DFT results

Formula; Symmetry; measured; Functional; Largest spin moment on one atom [μB]
double perovskite Sr₂NiWO₆; I4/m; ordered moment 1.9 μB (tetragonal B-site ordered double perovskite, for Ni, 1.5 K, neutron powder diffraction); DFT-LDA; 1.515